Hf2Se3 (C2/m)
functional: LDA
formation energy per atom: -1.34 eV atom⁻¹

SiSn (F-43m)
functional: PET-OMat-S (machine-learned potential)
formation energy per atom: 0.15 eV atom⁻¹

Nb3B4 (Immm), biaxially strained by -1% in the (100) plane
functional: HSE06
V/N: 10.2 Å³/atom
experimental value: unstrained Nb3B4 (Immm): volume 10.97 Å³/atom (diffraction)

B20 PtAl (P2_13), under uniaxial strain of +1% in the [110] direction
functional: MEAM (force field)
ΔE vs. the undeformed cell: 0.756 meV/atom
σ_uniaxial (tensile > 0): 1.613 GPa